DFT results

Within DFT (PBEsol), AgTlTe (space group Cmcm) (remark: without LO-TO splitting) is found to have a top optical phonon of 114 cm-1.

Zr4Hf3TiGe4 (space group I-42m) was studied in DFT (r2SCAN) (remark: without LO-TO splitting), where its top optical phonon equals 281 cm-1.

Within DFT (r2SCAN), Hf4Nb4InSn (space group Cmmm) (remark: without LO-TO splitting) is found to have a top optical phonon of 222 cm-1.

TeSe2 (space group C2/m) (uniaxially strained by +2% along [001]) was studied in rVV10 (remark: without LO-TO splitting), where its top optical phonon equals 169 cm-1.

Within DFT (r2SCAN), KAgSnF6 (space group P312) (remark: without LO-TO splitting) is found to have a top optical phonon of 557 cm-1.

delta-TaNO was studied in DFT (PBEsol) (remark: without LO-TO splitting), where its top optical phonon equals 782 cm-1. Measurements on TaNO (P21/c) find a highest zone-centre phonon of 835 cm⁻¹ (powder, Raman at ambient conditions).

Within PET-MAD-S 1.6 (machine-learned potential), PdGeTe (space group Pmn21) (remark: without LO-TO splitting) is found to have a top optical phonon of 220 cm-1.

Within PET-OMat-S (machine-learned potential), In5AlP4Bi2 (space group P3m1) (remark: without LO-TO splitting) is found to have a top optical phonon of 395 cm-1.

CuPSe (space group Pmn21) was studied in DFT (r2SCAN) (remark: without LO-TO splitting), where its top optical phonon equals 393 cm-1.

Within r²SCAN+D4, sodium bismuth disulfide (space group R-3m) (lattice parameters set to CuBiS2 values) (remark: without LO-TO splitting) is found to have a top optical phonon of 544 cm-1.

InAl4P5 (space group I-4m2) was studied in MACE-MPA-0 (machine-learned potential) (remark: without LO-TO splitting), where its top optical phonon equals 444 cm-1.

Within WC, BaNiZnBr6 (space group P312) (remark: without LO-TO splitting) is found to have a top optical phonon of 197 cm-1.

Within PET-MAD-S 1.6 (machine-learned potential), MgZn7SSe7 (space group P3m1) (remark: without LO-TO splitting) is found to have a top optical phonon of 342 cm-1.

Within BEEF-vdW, CuIn2 (space group Fm-3m) (remark: without LO-TO splitting) is found to have a top optical phonon of 134 cm-1.

SrNa2SiSSe3 (space group Cm) was studied in DFT (r2SCAN) (remark: without LO-TO splitting), where its top optical phonon equals 500 cm-1.

HfPt (space group P4/nmm) was studied in DFT (PBEsol) (remark: without LO-TO splitting), where its top optical phonon equals 151 cm-1.

SrAgSn3 (space group I4mm) was studied in DFT (PBEsol) (remark: without LO-TO splitting), where its top optical phonon equals 178 cm-1.

Within PET-OMAD-S (machine-learned potential), YScN2 (space group Cmmm) (remark: without LO-TO splitting) is found to have a top optical phonon of 561 cm-1.

Within DFT (PBEsol), orthorhombic MgSiN2 (space group Pna21) (+0.75% biaxial strain in the (100) plane) (remark: without LO-TO splitting) is found to have a top optical phonon of 935 cm-1. In the lab, unstrained MgSiN2 (wurtzite-derived orthorhombic, Pna21) shows a highest zone-centre phonon of 1026 cm⁻¹ (powder, Raman).

α-Ti (space group P63/mmc) (+0.5% uniaxial strain along [11-20]) was studied in GFN1-xTB (tight binding) (remark: without LO-TO splitting), where its top optical phonon equals 306 cm-1.

Within hybrid DFT (HSE06), KNaCu2Se2 (space group P-3m1) (-3% biaxial strain parallel to (0001), zero out-of-plane strain) (remark: without LO-TO splitting) is found to have a top optical phonon of 238 cm-1.

Within hybrid DFT (HSE06), Heusler ZrCu2In (remark: without LO-TO splitting) is found to have a top optical phonon of 194 cm-1.

C3A (space group I4/mmm) was studied in MACE-MPA-0 (machine-learned potential) (remark: without LO-TO splitting), where its top optical phonon equals 763 cm-1.

Within DFT (PBEsol), Ca6STeSe4 (space group C2/m) (remark: without LO-TO splitting) is found to have a top optical phonon of 254 cm-1.